Computed values

PBEsol predicts that Ag<sub>7</sub>Cu (#225) has a Poisson's ratio ν<sub>H</sub> in the Hill approximation of 0.348, a longitudinal wave velocity of the polycrystalline aggregate of 4.101 km/s, a polycrystalline transverse sound velocity of 1.980 km/s and a Debye temperature derived from elastic moduli of 262.6 K.

PBEsol gives Tl<sub>2</sub>NaIrF<sub>6</sub> (#225) a Poisson's ratio ν<sub>H</sub> in the Hill approximation of 0.349, a longitudinal wave velocity of the polycrystalline aggregate of 3.036 km/s, a polycrystalline transverse sound velocity of 1.464 km/s and a Debye temperature derived from elastic moduli of 197.0 K.

When HfN (Fm-3m) is measured, the Poisson's ratio is 0.25 (cubic) and the Debye temperature is 291 K (NaCl type, 298 K, diffraction, X-ray Debye-Waller factors). PBEsol gives rocksalt HfN a Poisson's ratio ν<sub>H</sub> in the Hill approximation of 0.253, a longitudinal wave velocity of the polycrystalline aggregate of 6.098 km/s, a polycrystalline transverse sound velocity of 3.506 km/s and a Debye temperature derived from elastic moduli of 516.4 K.

PBEsol predicts that MgTiIrAl (#216) has a Poisson's ratio ν<sub>H</sub> in the Hill approximation of 0.293, a longitudinal wave velocity of the polycrystalline aggregate of 5.668 km/s, a polycrystalline transverse sound velocity of 3.069 km/s and a Debye temperature derived from elastic moduli of 414.8 K.

vdW-DF3-opt1 gives Au<sub>7</sub>Cu (#225) a Poisson's ratio ν<sub>H</sub> in the Hill approximation of 0.415, a longitudinal wave velocity of the polycrystalline aggregate of 3.369 km/s, a polycrystalline transverse sound velocity of 1.286 km/s and a Debye temperature derived from elastic moduli of 169.9 K.

PBEsol predicts that CoNiPd (#44) has a Poisson's ratio ν<sub>H</sub> in the Hill approximation of 0.309, a longitudinal wave velocity of the polycrystalline aggregate of 5.774 km/s, a polycrystalline transverse sound velocity of 3.037 km/s and a Debye temperature derived from elastic moduli of 442.4 K.

LDA gives MgHfF<sub>6</sub> (#225) a Poisson's ratio ν<sub>H</sub> in the Hill approximation of 0.301, a longitudinal wave velocity of the polycrystalline aggregate of 5.802 km/s, a polycrystalline transverse sound velocity of 3.094 km/s and a Debye temperature derived from elastic moduli of 416.2 K.

SOGGA11 predicts that V<sub>3</sub>CuN (#221) has a Poisson's ratio ν<sub>H</sub> in the Hill approximation of 0.328, a longitudinal wave velocity of the polycrystalline aggregate of 7.026 km/s, a polycrystalline transverse sound velocity of 3.553 km/s and a Debye temperature derived from elastic moduli of 514.3 K.

PBEsol gives Sn<sub>6</sub>SiO<sub>8</sub> (#216) a Poisson's ratio ν<sub>H</sub> in the Hill approximation of 0.285, a longitudinal wave velocity of the polycrystalline aggregate of 3.655 km/s, a polycrystalline transverse sound velocity of 2.005 km/s and a Debye temperature derived from elastic moduli of 253.2 K.

In experiments on Ti3Ga (P63/mmc), the Debye temperature is 430 K (polycrystal, calorimetric, specific heat). PBEsol gives Ti3Ga (Pm-3n) a Poisson's ratio ν<sub>H</sub> in the Hill approximation of 0.271, a longitudinal wave velocity of the polycrystalline aggregate of 6.208 km/s, a polycrystalline transverse sound velocity of 3.480 km/s and a Debye temperature derived from elastic moduli of 461.1 K.

HSEsol gives WIr7 (Fm-3m) a Poisson's ratio ν<sub>H</sub> in the Hill approximation of 0.224, a longitudinal wave velocity of the polycrystalline aggregate of 5.908 km/s, a polycrystalline transverse sound velocity of 3.523 km/s and a Debye temperature derived from elastic moduli of 482.9 K.

PBEsol gives Y<sub>2</sub>SnN<sub>2</sub> (#139) a Poisson's ratio ν<sub>H</sub> in the Hill approximation of 0.284, a longitudinal wave velocity of the polycrystalline aggregate of 5.213 km/s, a polycrystalline transverse sound velocity of 2.861 km/s and a Debye temperature derived from elastic moduli of 370.5 K.

PBEsol gives LiScAuIn (#216) a Poisson's ratio ν<sub>H</sub> in the Hill approximation of 0.259, a longitudinal wave velocity of the polycrystalline aggregate of 4.366 km/s, a polycrystalline transverse sound velocity of 2.490 km/s and a Debye temperature derived from elastic moduli of 317.1 K.

PBEsol gives Zr7In (Fm-3m) a Poisson's ratio ν<sub>H</sub> in the Hill approximation of 0.332, a longitudinal wave velocity of the polycrystalline aggregate of 4.596 km/s, a polycrystalline transverse sound velocity of 2.305 km/s and a Debye temperature derived from elastic moduli of 274.5 K.

PBEsol predicts that ZrMn<sub>2</sub>Co<sub>2</sub>Cu (#44) (remark: not the ground state) has a Poisson's ratio ν<sub>H</sub> in the Hill approximation of 0.321, a longitudinal wave velocity of the polycrystalline aggregate of 5.821 km/s, a polycrystalline transverse sound velocity of 2.990 km/s and a Debye temperature derived from elastic moduli of 430.9 K.

PBEsol predicts that RuCu<sub>2</sub>Al (#47) has a Poisson's ratio ν<sub>H</sub> in the Hill approximation of 0.321, a longitudinal wave velocity of the polycrystalline aggregate of 5.870 km/s, a polycrystalline transverse sound velocity of 3.011 km/s and a Debye temperature derived from elastic moduli of 433.6 K.